{"compound": "SbSCl", "space_group": "P21/m", "method": "DFT-HSE06", "calculated direct band gap [eV]": 2.47}
{"compound": "TiNa2Br6", "space_group": "P-31m, no. 162", "method": "DFT-HSE06", "calculated direct band gap [eV]": 2.54}
{"compound": "YOBr (yttrium oxybromide)", "space_group": "P4/nmm, no. 129", "method": "DFT-HSE06", "calculated direct band gap [eV]": 5.60}
{"compound": "Bi2SrLiBr", "space_group": "Pmmn, no. 59", "method": "r²SCAN+rVV10, from the optical spectrum", "intraband plasma frequency [eV]": 6.20}
{"compound": "BeLiSi2P", "space_group": "P3m1, no. 156", "method": "DFT-r2SCAN", "static dielectric constant κ": 14}
{"compound": "In2BaTe4", "space_group": "Cccm, no. 66", "method": "r²SCAN+rVV10", "mass density [g cm⁻³]": 5.51, "energy relative to competing phases [meV/atom]": -57, "E_coh [eV per atom]": 3.46}
{"compound": "CdLiKS2", "space_group": "I-4m2, no. 119", "method": "DFT-r2SCAN", "ΔE_f [eV per atom]": -1.2}
{"compound": "InCu4Y", "space_group": "F-43m, no. 216", "method": "DFT-r2SCAN", "mass density [g cm⁻³]": 8.22, "energy relative to competing phases [meV/atom]": -28, "E_coh [eV per atom]": 3.99, "total DOS at the Fermi energy [per eV per atom]": 0.04}
{"compound": "Y2Zn17", "space_group": "R-3m", "method": "DFT-r2SCAN", "mass density [g cm⁻³]": 7.29, "energy relative to competing phases [meV/atom]": -11, "E_coh [eV per atom]": 2.03, "total DOS at the Fermi energy [per eV per atom]": 0.21}
{"compound": "KGeClF2", "space_group": "P21/m, no. 11", "method": "DFT-r2SCAN", "ΔE_f [eV per atom]": -2.2}
{"compound": "Ni3ZnGaSi", "space_group": "P-6m2", "method": "DFT-r2SCAN", "ΔE_f [eV per atom]": -0.3}
{"compound": "Ca2Cs3I7", "space_group": "I4/mmm, no. 139", "method": "r²SCAN+rVV10", "ΔE_f [eV per atom]": -1.8}
{"compound": "SnCsSb", "space_group": "P63mc, no. 186", "method": "r²SCAN+rVV10 with independent particles and r²SCAN+rVV10's gap", "independent-particle electronic dielectric constant": 10.97, "variation of the optical absorption onset with polarisation [eV]": 0.79}
{"compound": "TlK", "space_group": "Cmce, no. 64", "method": "DFT-r2SCAN", "mass density [g cm⁻³]": 5.04, "energy relative to competing phases [meV/atom]": -9, "E_coh [eV per atom]": 1.65}
{"compound": "AuICl2", "space_group": "C2221, no. 20", "method": "rev-vdW-DF2", "mass density [g cm⁻³]": 5.52, "energy relative to competing phases [meV/atom]": 50}
{"compound": "MgF2", "space_group": "I4/m", "method": "DFT-HSE06", "calculated direct band gap [eV]": 9.65, "lab value": "MgF2 (P42/mnm): band gap 12.0 eV"}
{"compound": "PbICl (lead chloride iodide)", "space_group": "Pnma, no. 62", "system": "temperature: 300", "method": "PET-OMAD, anharmonic (SCPH), static frequency at 300 K (on a structure that the potential relaxed and DFT didn't)", "static frequency of the lowest Γ-point optical phonon at 300 K from SCPH with a machine-learned potential [cm^-1]": 17}
{"compound": "CuCsO", "space_group": "Cmcm, no. 63", "method": "DFT-r2SCAN", "ΔE_f [eV per atom]": -1.1}
{"compound": "AcP (actinium phosphide)", "space_group": "Fm-3m, no. 225", "method": "PBE with spin-orbit coupling", "GGA-PBE inversion energy Δ_inv (negative for inverted band order) [eV]": -0.02}
{"compound": "BeSrO2", "space_group": "Cmce, no. 64", "method": "DD-r²SCANH with spin-orbit coupling", "smallest vertical gap relative to the band gap E_g, both from DD-r2SCANH [eV]": 0.06}
{"compound": "Cs2Mg(SeO3)2", "space_group": "R-3m", "method": "DFT-HSE06", "calculated energy band gap [eV]": 6.0}
{"compound": "AlGe2Br4F3", "space_group": "P-6m2", "method": "rev-vdW-DF2", "V/N [Å³ per atom]": 24}
{"compound": "Hg2SrNa", "space_group": "Amm2, no. 38", "method": "DFT-r2SCAN", "total magnetic moment per atom [Bohr magnetons per atom]": 0.0}
{"compound": "Mg2Ca", "space_group": "Fd-3m, no. 227", "method": "DFT-r2SCAN", "ΔE_f [eV per atom]": -0.1, "lab value": "Mg2Ca (Laves phase, P63/mmc): formation enthalpy -39.4 kJ/mol (298 K, acid solution calorimetry)"}
{"compound": "ZnTiN2 (zinc titanium nitride)", "space_group": "P-4m2, no. 115", "method": "DFT-r2SCAN", "total magnetic moment per atom [Bohr magnetons per atom]": 0.0}
{"compound": "BiTeBr (bismuth tellurobromide)", "space_group": "P3m1, no. 156", "method": "r²SCAN+D4", "remark": "without LO-TO splitting", "maximum zone-center phonon frequency (no LO-TO splitting) [cm^-1]": 161, "lab value": "highest zone-centre phonon 152 cm⁻¹ (ambient-pressure layered phase, BiTeI type, single crystal, 300 K, Raman spectroscopy)"}
{"compound": "CsIF2", "space_group": "C2/m", "method": "r²SCAN+rVV10", "ΔE_f [eV per atom]": -2.0}
{"compound": "Pb3AgBa", "space_group": "I4mm, no. 107", "method": "r²SCAN with spin-orbit coupling", "Fermi-surface-averaged spin splitting in r²SCAN [meV]": 189}
{"compound": "Zn2Au4Na", "space_group": "I4/mmm, no. 139", "method": "DFT-r2SCAN", "total magnetic moment per atom [Bohr magnetons per atom]": 0.0}
{"compound": "Nb9Ca3Ba5O26F", "space_group": "Cm, no. 8", "system": "spin-unpolarized", "method": "DFT-r2SCAN", "ΔE_f [eV per atom]": -3.1}
{"compound": "MgB4", "space_group": "Pnma", "method": "DFT-r2SCAN", "total magnetic moment per atom [Bohr magnetons per atom]": 0.0}
{"compound": "Th2COCl2", "space_group": "P-4m2, no. 115", "method": "r²SCAN+rVV10", "mass density [g cm⁻³]": 7.96, "energy relative to competing phases [meV/atom]": -49, "E_coh [eV per atom]": 6.75}